DFT results

Ni3Sb in I4/mmm by r2SCAN → bulk modulus 187 GPa
monoclinic KCoMn2O6 in C2/m by r²SCAN+U → bulk modulus 119 GPa
Na2In2Bi2Sb5As in P21/m by r2SCAN → bulk modulus 23 GPa
Ta2Se in P4/mmm by r2SCAN → bulk modulus 64 GPa
orthorhombic CsBaAsSe4 in Pnma by r²SCAN+rVV10 → bulk modulus 17 GPa
rock-salt PaC by r²SCAN+rVV10 → bulk modulus 182 GPa
triclinic C11H10BN2F3 in P1 by r²SCAN+rVV10 → bulk modulus 11 GPa
monoclinic Sr3TiNb4O15 in Pc by r²SCAN+rVV10 → bulk modulus 129 GPa
monoclinic Fe3CoAs4 in Pm by r2SCAN → bulk modulus 94 GPa
monoclinic BaSi(PO4)2 in C2/m by r2SCAN → bulk modulus 90 GPa
Te3Se3 in R-3 by r²SCAN+rVV10 → bulk modulus 16 GPa
orthorhombic MgZnSi2P4 in P222_1 by r²SCAN+rVV10 → bulk modulus 87 GPa
tetragonal NbMoGa6 in P4/mmm by PBEsol → bulk modulus 141 GPa
orthorhombic Er4Co3B16 in Pmm2 by r2SCAN → bulk modulus 200 GPa
Ti4SiN3 in P-3m1 by r2SCAN → bulk modulus 233 GPa
tetragonal BaMg2Zn4 in I4/mmm by r2SCAN → bulk modulus 45 GPa
tetragonal Be2PdSe2S in P-4m2 by r2SCAN → bulk modulus 88 GPa
triclinic Cs2TiSnW2O8(AsO4)2 in P1 by r2SCAN → bulk modulus 27 GPa
Cd2Ni3TeO8 in P4332 by r²SCAN+U → bulk modulus 152 GPa
Li2IrAg in Fm-3m by r2SCAN → bulk modulus 90 GPa
AgCdInSiP2S2 in P-421m by r2SCAN → bulk modulus 66 GPa
tetragonal Ba3P2 in I-42d by r²SCAN+rVV10 → bulk modulus 31 GPa
trigonal Ti2H3Se in P-3m1 by r2SCAN → bulk modulus 51 GPa
CuAl2 in Cmce by r²SCAN+rVV10 → bulk modulus 104 GPa; vs measured: CuAl2 (I4/mcm): bulk modulus = 113.4 GPa (4.2 K, ultrasonic pulse-echo)
orthorhombic Lu3BS6 in Cmc2_1 by r²SCAN+D3 → bulk modulus 78 GPa
tetragonal Li3VO4 in I-42m by r²SCAN+U → bulk modulus 71 GPa
SrHg3Ti4O12 in R3 by r2SCAN → bulk modulus 153 GPa
TaIr6InB in F-43m by r2SCAN → bulk modulus 305 GPa
orthorhombic Sc3TaN4 in Cmmm by r2SCAN → bulk modulus 248 GPa
chalcopyrite TlAgS2 by r2SCAN → bulk modulus 54 GPa
trigonal Bi2In2Se5 in P-3m1 by r²SCAN+rVV10 → bulk modulus 40 GPa
MgSc3CrZr3N8 in P2/m by r2SCAN → bulk modulus 223 GPa